First-principles data

Formula; Symmetry; Case; Theory; Remark; Result; experiment
monoclinic Si2GeO6; C2; -; GGA-PBEsol; -; "density 3.170 g/cm³; mean distance to the nearest neighbour 1.639 Å; lattice constant a 8.665 Å; lattice constant b 4.932 Å; lattice constant c 5.511 Å; β of the conventional cell 90.65 °"; -
triclinic HfTi2VO8; P-1; -; GGA-PBEsol; -; "largest spin moment on one atom 0.730 μB; energy of mixing from Ti3VO8 and Hf3VO8 in the C2/m structure 13.92 meV/atom"; -
WMoTe4; -; Sb substituting for Te (next to 2 Mo and 1 W) in a sheet, 1 in 24; GGA-PBEsol; doubtful; work function 4.8 eV; -
Ga2SeS; R3m; sheet, 3 layers; HSE06@PBE; -; computed smallest direct gap 2.193 eV; -
Pt2PBr; R3m; sheet, 3 layers; PBE+rVV10L; doubtful; electron affinity 5.5 eV; -
rhombohedral ScInO3; R-3; (0001) face, 18.9 Å film; HSE06 hybrid DFT; -; computed band gap 4.7 eV; -
monoclinic Rh2Al9; P21/c; -; DFT-LDA; -; density of states within about 0.4 eV of the Fermi level 0.244 states/eV per atom; -
Hg2AsI; R3m; (11-20) surface, 4.4 Å film; r2SCAN meta-GGA; -; electron affinity 3.4 eV; -
tetragonal In2GaSb3; I-4m2; (100) face, 4.5 Å film; DFT-LDA; -; electron affinity 4.0 eV; -
orthorhombic TiTaAgAl3; Amm2; -; PET-MAD-S 1.6 (machine-learned potential); -; "shear modulus (Hill average) 79.94 GPa; Young's modulus (Hill average) 195.7 GPa; Poisson's ratio (Hill average) 0.224; longitudinal speed of sound in a polycrystal 5.613 km/s; transverse speed of sound in a polycrystal 3.348 km/s; elastic Debye temperature 436.0 K"; -
orthorhombic Al2SiO5; Cmcm; -; MACE-MPA-0 (machine-learned potential); -; volume 9 Å³ per atom; Al2SiO5 (P-1): volume = 9.14 Å³/atom (diffraction)
hexagonal gallium(II) sulfide; -; 2D sheet, 3 layers; HSE06@PBE; -; electron affinity 3.7 eV; -